Calculated properties

Formula & Space group & System & observed & Functional & Remark & Result \\
\hline
SnO & Pmn2₁, No. 31 & - & SnO (P4/nmm): band gap = 0.7 eV & HSE06@PBE & - & calculated band gap 2.00 eV \\
MgZn4O5 & I-4 & (100) surface, 10.8 Å film & - & DFT-PBE & - & ionization energy 5.76 eV \\
CdZn3O4 & P3m1 & neutral Cd vacancy, 32-atom cell, from the pure elements & - & PBE+D3(BJ) & doubtful: it includes the strain energy of another functional's geometry & formation energy 4.63 eV \\
rutile-type MnF₂ & - & (0 0 1) facet, 9.9 Å film & - & WC & not the ground state & net magnetic moment 1.67 μB/atom \\
Ga₈Te₂Se₃S₃ & P3m1, No. 156 & point defect Si(Ga) (site 2 of 8), 1 in 24 & - & PBE+D3(BJ) & - & calculated gap between filled and empty levels 0.000 eV \\
cubic AlP & - & - & - & DFT-PBE & - & volume 20.9 Å³/atom \\
TiAl₃O₆ & R3, No. 146 & neutral point defect V(Al) (site 3 of 3), 40-atom cell & - & DFT-PBEsol & - & mean outward shift of the defect site's first shell of neighbours 0.158 Å; largest shift of a host atom 0.254 Å \\
cubic CsMnF₃ & Pm-3m, No. 221 & point defect Al(Mn), 1 in 6 & - & DFT-r2SCAN & - & mean distance from the doped site to its 6 nearest neighbours 1.834 Å; change in volume per atom -0.152 % \\
Ba₂N & R-3m, No. 166 & - & - & DFT-PBEsol & - & density of states within about 0.2 eV of the Fermi level 0.666 states/eV per atom; mean Fermi velocity 2.808 10⁵ m/s \\
LaB₆ & Pm-3m, No. 221 & (1 1 1) facet, 11.9 Å film & - & RPBE+D3 & - & density of states within about 0.2 eV of the Fermi level 0.124 states/eV per atom \\
SnO₂ & P3₂21, No. 154 & - & SnO2 (tetragonal, P42/mnm): formation enthalpy = -580.7 kJ/mol, or -2.006 eV/atom (298 K) & TPSS & doubtful: it includes the strain energy of another functional's geometry & formation energy -1.41 eV/atom \\
stishovite (SiO₂) & P4₂/mnm, No. 136 & (1 0 0) facet, 16.9 Å film & SiO2 (amorphous): mean surface energy = 0.26 J/m² (296 K, total surface energy (enthalpy), heat of solution) & DFT-PBE & - & surface energy 0.98 J/m2 \\
Ba3SrF4Cl4 & I4mm & - & - & SevenNet-l3i5+D3(BJ) (machine-learned potential) & - & shear modulus (Hill average) 17.97 GPa; Young's modulus (Hill average) 47.43 GPa; highest zone-centre vibration of the computed cell 293.0 cm⁻¹; energy of mixing from BaFCl and SrFCl in the P4/nmm structure 8.242 meV/atom; Poisson's ratio (Hill average) 0.320; longitudinal speed of sound in a polycrystal 3.931 km/s \\
baddeleyite-type TaNO & - & (0 0 1) facet, 10.3 Å film & - & SevenNet-l3i5 (machine-learned potential) & - & surface energy 1.52 J/m2 \\
Mg₂ZnO₃ & P-3m1, No. 164 & point defect Cl(O) (next to 3 Mg and 3 Zn), 1 in 12 & - & DFT-HSE06 & doubtful & net spin moment of the cell 0.500 μB; largest spin moment on one atom 0.062 μB \\
Na₂PtH₆ & Fm-3m, No. 225 & (1 1 0) facet, 10.2 Å film & - & DFT-r2SCAN & - & surface energy 0.31 J/m2 \\